Computed values

formula & space group & case & functional & result & lab value \\
\hline
sodium monoxide & P4$_{2}$/mnm & - & DFT (LDA) & average volume per atom 15.5 Å³ per atom & Na2O (Fm-3m): volume 14.25 Å³/atom (diffraction) \\
magnesium dicarbide & C2/m & - & DFT-PBEsol & average volume per atom 11.9 Å³ per atom & - \\
TlCdRhCl$_{6}$ & P312 & under biaxial strain of -0.5% in the (10$\bar{1}$0) plane & DFT-PBEsol & ΔE vs. the undeformed cell 0.124 meV/atom; ⟨σ$_{∥}$⟩ (tension positive) -0.145 GPa & - \\
LaPd4Zn & F-43m & - & PET-OMAD-S (machine-learned potential) & average volume per atom 17.7 Å³ per atom & - \\
titanium orthosilicate & Pnc2 & - & DFT-PBEsol & average volume per atom 8.9 Å³ per atom & - \\
Cu$_{2}$TlAlSe$_{4}$ & I$\bar{4}$2m & - & PBE0 & computed smallest direct gap 1.196 eV & - \\
stannite-type copper zinc tin sulphide & - & +1.5% [100] uniaxial strain & PET-OMat-S (machine-learned potential) & lowest optical-branch frequency at the BZ center (negative for an imaginary mode) 72.54 1/cm & - \\
SrBi$_{2}$O$_{6}$ & P$\bar{3}$1m & P = 12 GPa & SCAN & computed VBM–CBM gap 1.97 eV & SrBi2O6 (P-31m) at ambient pressure: optical gap 1.93 eV (diffuse reflectance) \\
Cu$_{3}$Ti & Fm$\bar{3}$m & - & WC & bulk elastic modulus 169 GPa & - \\
In$_{2}$Ga$_{3}$AlSb$_{6}$ & Pmm2 & - & DFT-PBEsol & E$_{f}$ -0.09 eV atom⁻¹ & - \\
CaH$_{4}$O$_{2}$BrCl & Imm2 & - & AM05 & computed smallest direct gap 5.226 eV & - \\
Ga4InAlPAs5 & Pmm2, no. 25 & - & AM05 & E$_{f}$ -0.32 eV atom⁻¹ & - \\